DFT results

1. Cd5MgS6 (Cm): GLLB-SC computed band gap 2.82 eV
2. rock salt CSi (Fm$\bar{3}$m): GGA-PBEsol density 4.053 g/cm³, mean distance to the nearest neighbour 2.018 Å, lattice constant a 4.035 Å, shortest distance from Si to another atom 2.018 Å; vs expt.: CSi (phase not stated): density 3.22 g/cm³ (true density)
3. scandium aluminum oxide ScAlO$_3$ (R$\bar{3}$c): DFT-LDA hole mass (harmonic mean over directions) 0.917 m_e
4. palladium selenide Pd$_4$Se (P$\bar{4}$2$_1$c), +0.5% uniaxial strain along [001]: GGA-PBE volume 16.2 Å³/atom
5. Al$_3$BGa$_2$N$_6$ (P3m1): r²SCAN hole mass (harmonic mean over directions) 0.679 m_e
6. copper cadmium gallium sulfide CuCd$_2$GaS$_4$ (I$\bar{4}$2m): PET-MAD-S 1.6 (machine-learned potential) elastic constant C44 30.42 GPa, Poisson's ratio (Hill average) 0.352, longitudinal speed of sound in a polycrystal 4.589 km/s, transverse speed of sound in a polycrystal 2.192 km/s, elastic Debye temperature 262.6 K
7. F$_4$LiP (P$\bar{4}$3m): rSCAN formation energy -2.15 eV/atom
8. Cs2TeCl6 (Fm-3m): MACE-MPA-0 (machine-learned potential) bulk modulus 8 GPa
9. La4Bi3 (I-43d): r²SCAN density of states within about 0.4 eV of the Fermi level 0.983 states/eV per atom
10. B2 RuSc, at 2 GPa: SevenNet-0 (machine-learned potential) volume 16.4 Å³/atom; vs expt.: RuSc (Pm-3m) at ambient pressure: volume 16.43 Å³/atom (diffraction)
11. titanium niobium boride TiNbB$_4$ (P6/mmm): r²SCAN volume 8.9 Å³/atom
12. rhenium manganese oxide Re$_2$MnO$_6$ (P4$_2$/mnm): PBE+U volume 11.7 Å³/atom